Calculated properties

1. PbSe, sheet: PBEsol mean in-plane Young's modulus of the sheet 53.05 N/m
2. ZnZr2NiIn (Cmmm), on the lattice of LiZr2NiIn: SCAN density of states within about 0.2 eV of the Fermi level 0.539 states/eV per atom
3. Ge3Si (P-6m2), +1.5% uniaxial strain along [0001]: r2SCAN calculated band gap 0.36 eV
4. Lu2Fe2In (P4/mbm): PBE formation energy -0.18 eV per atom
5. TaSnSe4 (P-3m1): LDA (remark: doubtful: it includes the strain energy of another functional's geometry) formation energy -0.52 eV per atom
6. antifluorite dimagnesium germanide: r2SCAN shear modulus (Hill average) 50.18 GPa, Young's modulus (Hill average) 116.2 GPa, elastic constant C11 125.3 GPa, elastic constant C12 22.32 GPa, elastic constant C44 49.31 GPa [measured: shear modulus 46.9 GPa (single crystal, isotropic average of measured single-crystal elastic constants), C11 117.9 GPa, C12 23 GPa (single crystal, 298 K, adiabatic), C44 47 GPa (single crystal, 298 K, adiabatic)]
7. Al2PAs (Cm), at 1.5 GPa: PBE0 calculated band gap 2.79 eV
8. Ga3AlO6 (R3): r2SCAN calculated band gap 4.20 eV [measured: Al0.5Ga1.5O3 (alloy, monoclinic beta, C2/m): band gap 5.15 eV (film, XPS energy loss onset)]
9. W2TeO9 (Cmmm): PET-OMat-S (machine-learned potential) volume 15.4 Å³ per atom
10. CsInS2 (I-42d): PET-OMAD-S (machine-learned potential) elastic constant C44 8.58 GPa
11. InGa5Sc2N8 (P-42m), +2% uniaxial strain along [001], other dimensions held: GFN1-xTB (tight binding) energy relative to the unstrained cell 1.994 meV/atom, uniaxial stress, positive in tension 2.645 GPa
12. HgMg3S2Se2 (P3m1), -1% biaxial strain in the (11-20) plane: r2SCAN volume 25.0 Å³ per atom
13. Hf2S3Te (P3m1): PBE+D3(BJ) (remark: doubtful) volume 23.4 Å³ per atom
14. Co3Ni2Si10 (C2/m), -2% uniaxial strain along [100]: PBEsol volume 12.5 Å³ per atom
15. WHfO4 (Pmn21): PBE+U calculated band gap 0.00 eV
16. La2BiSb3 (Aem2): LDA (remark: doubtful) density of states within about 0.4 eV of the Fermi level 0.410 states/eV per atom
17. In3As2Sb (P3m1): PBE formation energy -0.18 eV per atom
18. L12 Fe3Ni, on the lattice of Fe3Pt: MS2 density of states within about 0.2 eV of the Fermi level 1.040 states/eV per atom, mean Fermi velocity 3.020 10⁵ m/s, spin polarisation near the Fermi level -63.45 %, largest spin moment on one atom 2.637 μB
19. ScBAl2N4 (P3m1): LDA volume 10.1 Å³ per atom
20. GaSc3N4 (P-6m2): PET-OMAD-S (machine-learned potential) volume 12.6 Å³ per atom
21. Ta3VO10 (Pm), -1% uniaxial strain along [100]: PBE energy relative to the unstrained cell 1.039 meV/atom, uniaxial stress, positive in tension -2.320 GPa
22. InGaS2 (R3m): PBE+D3 hole mass (harmonic mean over directions) 0.302 m_e, shear modulus (Hill average) 19.97 GPa, Young's modulus (Hill average) 49.53 GPa, elastic constant C11 88.64 GPa, elastic constant C12 26.17 GPa
23. ScGe2SbTe5 (P3m1): r2SCAN (remark: doubtful: it includes the strain energy of another functional's geometry) formation energy -0.42 eV per atom
24. Sc2YN3 (Immm): rVV10 (remark: doubtful: the gap is so narrow that the bands may be crossed or inverted) calculated smallest direct gap 0.585 eV